Simulation summary

[r²SCAN] Cu3RhCl6 (R-3): volume = 21.6 Å³/atom
[r²SCAN] ScMn₄Al₈ (No. 139): volume = 15.0 Å³/atom [measured: volume 14.99 Å³/atom (diffraction)]